{"formula": "ZnSiO2", "sg": "P1", "xc": "r2SCAN meta-GGA", "net magnetization [μ_B/atom]": 0.00}
{"formula": "Ta₄N", "sg": "P2₁/c", "xc": "r2SCAN meta-GGA", "volume per atom [Å3/atom]": 15.6}
{"formula": "Ca₄HfAs₄", "sg": "Cm", "xc": "r2SCAN meta-GGA", "ΔHf [eV atom⁻¹]": -1.32}
{"formula": "AuPO₃", "sg": "Pnna", "xc": "r2SCAN meta-GGA", "volume per atom [Å3/atom]": 18.5}
{"formula": "MnRhZrO₅", "sg": "P2₁/c", "xc": "r2SCAN+U", "ΔHf [eV atom⁻¹]": -2.34}
{"formula": "MnCo₂As", "sg": "I-4", "xc": "r2SCAN meta-GGA", "calculated density [g/cm3]": 8.07, "formation energy with respect to competing phases [meV atom⁻¹]": 181, "cohesive energy of the solid [eV atom⁻¹]": 3.96, "Fermi-level density of states [per eV per atom]": 0.44}
{"formula": "Cs₂AgVS₄", "sg": "Fddd", "xc": "HSE06 hybrid DFT", "ΔHf [eV atom⁻¹]": -1.10}
{"formula": "LiAlH4", "sg": "P21212", "xc": "HSE06 hybrid DFT", "computed Eg [eV]": 4.35}
{"formula": "C11b NbSi2", "sg": "I4/mmm", "case": "(103) surface", "xc": "r2SCAN meta-GGA", "work function [eV]": 4.39, "expt.": "NbSi2 (P6222): work function = 4.19 eV (298 K)"}
{"formula": "FeBSe3", "sg": "P-1", "xc": "r2SCAN+rVV10", "volume per atom [Å3/atom]": 25.2}
{"formula": "Hf₆AlP₂", "sg": "P-6", "xc": "r2SCAN+rVV10", "net magnetization [μ_B/atom]": 0.00}
{"formula": "FeHf₂ZrN₅", "sg": "Pbam", "xc": "r2SCAN meta-GGA", "volume per atom [Å3/atom]": 12.7}
{"formula": "Zr₂Ga", "sg": "I4/mcm", "xc": "r2SCAN meta-GGA", "ΔHf [eV atom⁻¹]": -0.53, "expt.": "formation enthalpy = -160 kJ/mol (give or take 0.022, by direct synthesis calorimetry)"}
{"formula": "AgAu₅Se₃", "sg": "P-1", "xc": "r2SCAN+rVV10", "net magnetization [μ_B/atom]": 0.00}
{"formula": "MnFeO₂(OH)", "sg": "P-3m1", "xc": "r2SCAN+U+rVV10", "volume per atom [Å3/atom]": 10.2}
{"formula": "V2Au3P3", "sg": "C2/m", "xc": "r2SCAN+rVV10", "net magnetization [μ_B/atom]": 0.00}
{"formula": "RuV₂O₇", "sg": "P2₁/c", "xc": "r2SCAN+rVV10", "volume per atom [Å3/atom]": 10.2}
{"formula": "NiMo₂N₃", "sg": "P6₃/mmc", "case": "double counting: fixed, bands: r2scan, kelvin: 600", "xc": "r2SCAN+DMFT at 600 K with a fixed double counting, paramagnetic", "gap in the paramagnetic DMFT spectral function [eV]": 0.0}
{"formula": "Sc₃Ti₁₂MnC₁₆", "sg": "Im-3m", "xc": "r2SCAN meta-GGA", "shear modulus G [GPa]": 159, "Young's modulus of elasticity [GPa]": 390}
{"formula": "Cu₂TaAl", "sg": "P2₁", "xc": "r2SCAN meta-GGA", "net magnetization [μ_B/atom]": 0.00}
{"formula": "NiCu2GeP4", "sg": "P1", "xc": "r2SCAN+rVV10", "calculated density [g/cm3]": 5.08, "formation energy with respect to competing phases [meV atom⁻¹]": 55, "Fermi-level density of states [per eV per atom]": 0.20}
{"formula": "Cu₇Fe₁₀TcO₂₄", "sg": "C2/m", "xc": "r2SCAN meta-GGA", "net magnetization [μ_B/atom]": 0.00}
{"formula": "CaLaNi₄Pt₆", "sg": "P6/mmm", "xc": "r2SCAN meta-GGA", "calculated density [g/cm3]": 13.19, "formation energy with respect to competing phases [meV atom⁻¹]": 34, "cohesive energy of the solid [eV atom⁻¹]": 5.50, "Fermi-level density of states [per eV per atom]": 0.68}
{"formula": "Li3MnAl3O7", "sg": "P21", "xc": "r2SCAN+U", "volume per atom [Å3/atom]": 10.5}
{"formula": "Sc₂Mo₃Si₄", "sg": "Pnma", "xc": "r2SCAN meta-GGA", "computed Eg [eV]": 0.00}
{"formula": "MgSb₅", "sg": "P-3m1", "xc": "r2SCAN+rVV10", "ΔHf [eV atom⁻¹]": -0.10}
{"formula": "Y2TiFe6Os3B6", "sg": "R-3m", "xc": "r2SCAN meta-GGA", "calculated density [g/cm3]": 9.37, "formation energy with respect to competing phases [meV atom⁻¹]": 183, "cohesive energy of the solid [eV atom⁻¹]": 5.98, "Fermi-level density of states [per eV per atom]": 0.49}
{"formula": "CaRu₂O₆", "sg": "Pnma", "xc": "r2SCAN meta-GGA", "net magnetization [μ_B/atom]": 0.00}
{"formula": "ThPaZr₂Sb₂", "sg": "I4mm", "xc": "r2SCAN meta-GGA", "max. atomic moment [μ_B]": 0.86, "saturation magnetisation μ_0M_s [T]": 0.00, "magnitude of the spin polarisation of the Fermi-level density of states [%]": 0.00, "energy of the lowest non-ferromagnetic order relative to the ferromagnetic state [meV per magnetic atom]": -23}
{"formula": "Mg2HgO3", "sg": "P3m1", "xc": "r2SCAN+rVV10", "calculated density [g/cm3]": 6.39, "formation energy with respect to competing phases [meV atom⁻¹]": 168, "cohesive energy of the solid [eV atom⁻¹]": 4.15}
{"formula": "Fe₆ScGa₂Ir₃O₁₈", "sg": "P-31m", "xc": "r2SCAN meta-GGA", "compression modulus [GPa]": 205}
{"formula": "Zn₂SnO₃(CO₃)", "sg": "P-1", "xc": "r2SCAN+rVV10", "ΔHf [eV atom⁻¹]": -1.64}